- Ba2In2Se5 (Pbca): vdW-DF3-opt2 volume per atom 30.5 A^3/atom; vs expt.: volume = 30.57 Å³/atom (diffraction)
- reedmergnerite (NaSi3BO8): revTPSS volume per atom 11.6 A^3/atom; vs expt.: volume = 11.33 Å³/atom (diffraction)